{"formula": "V3WCN2", "sg": "Imm2", "xc": "revTPSS", "remark": "doubtful: it includes the strain energy of another functional's geometry", "formation energy from the elements [eV atom⁻¹]": -0.69}
{"formula": "L12 FePd3", "case": "spins alternating (110) planes", "xc": "MS1", "electronic density of states near the Fermi level (within about 0.4 eV) [states/eV per atom]": 0.872, "highest spin moment of any atom [μ_B]": 3.538, "E − E_FM (reference started ferromagnetic) [meV per Fe atom]": 90.48, "experiment": "FePd3 (Pm-3m): ordered moment 3 μB (for Fe, neutron diffraction)"}